First-principles data

MoAl2 in P4/mmm, -0.75% biaxial strain in the (001) plane by PET-OMat-S (machine-learned potential) => atomic volume 18.9 Å³ per atom
ZrTiNbN3 in Imm2, orthorhombic, uniaxial [100] strain of -1.5% by DFT (LDA) => near-Fermi-level density of states (DOS, window half-width ≈ 0.2 eV) 0.407 states/eV per atom
SiC in P-6m2 by DFT-PBE => atomic volume 9.1 Å³ per atom; vs measured: SiC (R3m): volume = 10.33 Å³/atom (diffraction)
K2VNbO6 in P4/mmm, on the lattice of K2TaNbO6 by DFT-PBEsol => mean nearest-neighbor separation 2.124 Å, average nearest-neighbor distance at the 6-coordinate V site 1.970 Å